DFT results

formula & space group & case & experimental value & method & remark & highest zone-center phonon [cm⁻¹] \\
\hline
KHF$_{2}$ & I4/mcm & +0.75% uniaxial strain along [100] & unstrained KHF2 (I4/mcm): highest zone-centre phonon = 1450 cm⁻¹ (infrared absorption between 90 and 293 K) & DFT-LDA & without LO-TO splitting & 1752 \\
NbO2 & I41/amd & - & - & SevenNet-0 (machine-learned potential) & without LO-TO splitting & 391 \\
AlGa$_{5}$As$_{6}$ & Cm & - & - & SevenNet-0 (machine-learned potential) & without LO-TO splitting & 305 \\
GaInP$_{2}$ & P3m1 & -0.8% biaxial strain in the (0001) plane & unstrained GaInP2 (alloy, F-43m): highest zone-centre phonon = 372 cm⁻¹ (infrared transmission) & GFN1-xTB (tight binding) & without LO-TO splitting & 345 \\
NiPt$_{2}$Fe & P-6m2 & - & - & SevenNet-l3i5 (machine-learned potential) & without LO-TO splitting & 227 \\
Cd$_{2}$SeTe & P-4m2 & -1.6% biaxial strain in the (001) plane & - & GGA-PBEsol & without LO-TO splitting & 170 \\
1T-HfSe2 & P-3m1 & +3% biaxial strain in the (0001) plane & - & PBE+rVV10L & without LO-TO splitting & 199 \\
In2CO & R-3m & - & - & SevenNet-l3i5 (machine-learned potential) & without LO-TO splitting & 385 \\
YF3 & P-3m1 & - & YF3 (Pnma): highest zone-centre phonon = 514 cm⁻¹ (295 K, polarized Raman) & GGA-PBEsol & without LO-TO splitting & 424 \\
GaIn$_{3}$Se$_{3}$S & P3m1 & +3% biaxial strain in the (0001) plane, other dimensions held & - & PBE+D3(BJ) & without LO-TO splitting & 255 \\
Cd$_{5}$SeTe$_{4}$ & I4/mmm & - & - & rev-vdW-DF2 & without LO-TO splitting & 136 \\
Al$_{2}$GaYN$_{4}$ & Pmm2 & - & - & PET-MAD-S 1.6+D3(BJ) (machine-learned potential) & without LO-TO splitting & 736 \\
PbCdSSe & P3m1 & - & - & PET-OMAD-S+D3(BJ) (machine-learned potential) & without LO-TO splitting & 274 \\
NaSb & P4/mmm & - & - & GGA-PBE & without LO-TO splitting & 184 \\
cubic perovskite SnKI$_{3}$ & Pm-3m & - & - & GGA-PBEsol & doubtful: the k-mesh, or the interpolation on it, may be too coarse; without LO-TO splitting & 52 \\
Mg$_{2}$Br$_{3}$I & P-6m2 & - & - & PET-MAD-S 1.6 (machine-learned potential) & without LO-TO splitting & 289 \\